Computed values

## GaSbSe₂Te (R3m)
PBE+D3(BJ) results
calculated band gap: 0.0 eV

## In (R3̄m), neutral point defect V_In, supercell of 27 atoms
DFT-r2SCAN results
mean outward shift of the defect site's first shell of neighbours: -0.158 Å
largest shift of a host atom: 0.372 Å

## S₃SeSnTi (P3m1), neutral point defect Oᵢ, 24-atom supercell, elemental reference states
vdW-DF-cx results
remark: doubtful: it includes the strain energy of another functional's geometry
formation energy: -1.4 eV

## CHf₂Si (Imm2), point defect Sn_Si, 25% Sn doping
DFT-r2SCAN results
density of states within about 0.4 eV of the Fermi level: 0.589 states/eV per atom

## NbFe6Ge6 (P6/mmm), (10-11) surface, 7.7 Å film
DFT-PBE results
surface energy: 1.4 J/m²

## Al2NP (R3m), (11-20) surface, 5.2 Å film
PBE+D3 results
remark: doubtful: it includes the strain energy of another functional's geometry
surface energy: 1.0 J/m²

## NiFe (P4/nmm), (110) surface, 7.0 Å film
DFT-PBE results
surface energy: 2.3 J/m²

## ordered W₀.₅Mo₀.₅Te₂ (P2₁/m), neutral point defect V_Te (site 4 of 4), 24-atom supercell, elemental reference states
PBE+D3(BJ) results
formation energy: 2.3 eV

## CoCu (C2/m)
PET-OMat-S (machine-learned potential) results
remark: without LO-TO splitting
highest zone-center phonon: 279 cm⁻¹

## Cl₂Cs₂I₄Sn (I4/mmm)
SevenNet-l3i5+D3(BJ) (machine-learned potential) results
formation energy: -1.4 eV per atom

## As₂Se₃V₃ (P6̄2m)
HSEsol results
remark: not the ground state
largest spin moment on one atom: 1.490 μB

## Pu2C3-type C₃La₂, neutral point defect V_C, supercell of 40 atoms
DFT-PBE results
density of states within about 0.4 eV of the Fermi level: 0.570 states/eV per atom

## Se₂Ta (P6₃/mmc), vanadium dopant on a Ta site, 1 in every 8 substituted
DFT-PBE results
remark: doubtful: it includes the strain energy of another functional's geometry
substitution energy: 0.3 eV

## PtS₂Se₂Sn (P2/m), 2D sheet, 2 ML
rev-vdW-DF2 results
ionization energy: 5.6 eV

## CoFe (Cmme), (010) surface, 7.9 Å film
WC results
density of states within about 0.2 eV of the Fermi level: 1.062 states/eV per atom
spin polarisation near the Fermi level: -70.94 %
largest spin moment on one atom: 2.778 μB

## SnSb2Se2Te2 (R-3m)
DFT-r2SCAN results
lattice constant a: 4.258 Å
lattice constant c: 38.30 Å

## CdCu₂O₄Sn (P312), neutral point defect V_O (4-fold site), supercell of 24 atoms
DFT-PBEsol results
remark: doubtful
density of states within about 0.4 eV of the Fermi level: 0.142 states/eV per atom

## IrCo (C2/m), (001) surface, 4.3 Å film
RPBE results
density of states within about 0.2 eV of the Fermi level: 1.339 states/eV per atom
spin polarisation near the Fermi level: -3.82 %
largest spin moment on one atom: 1.759 μB

## TiVSi4 (Amm2)
PET-OMat-S (machine-learned potential) results
shear modulus (Hill average): 83.74 GPa
Young's modulus (Hill average): 209.9 GPa

## M'-O₄TaY (P2/c), (010) surface plane, slab thickness = 5.5 Å
DFT (LDA) results
calculated band gap: 4.5 eV
experiment: O4TaY (P2/c): optical gap 5.1 eV (at an unstated temperature, from absorption and luminescence, on a powder)

## ZrMoSi (Fmmm), neutral Mo vacancy, 24-atom cell, from the pure elements
DFT-PBE results
formation energy: 3.0 eV

## AlCTaTi (R3m), (112̄0) surface plane, slab thickness = 6.1 Å
DFT-PBE results
work function: 3.5 eV

## ordered Sn₀.₅Ge₀.₅S (Pmc2₁), 2D sheet, 1-layer
rVV10 results
mean distance to the nearest neighbour: 2.512 Å
height between the outermost atoms: 2.763 Å
lattice constant a: 3.923 Å
lattice constant b: 4.360 Å

## Fe (Fm3̄m), (111) surface plane, slab thickness = 15.7 Å
DFT-PBEsol results
remark: doubtful
work function: 5.3 eV
experiment: Fe (Im-3m): work function 4.81 eV ((111) face)